Simulation summary

CBrF₃ [No. 14] was studied in r2SCAN+rVV10, where its bulk modulus K equals 9 GPa.
stannite Cu₂FeSnS₄ was studied in r2SCAN, where its bulk modulus K equals 76 GPa.
Sr2Au3Zn4Al [P-4m2] was studied in r2SCAN, where its bulk modulus K equals 71 GPa.
Within r2SCAN, InTaO₄ [No. 109] is found to have a bulk modulus K of 212 GPa. Experimentally, InTaO4 (P2/c) has a bulk modulus of 179 GPa (powder, X-ray diffraction under pressure).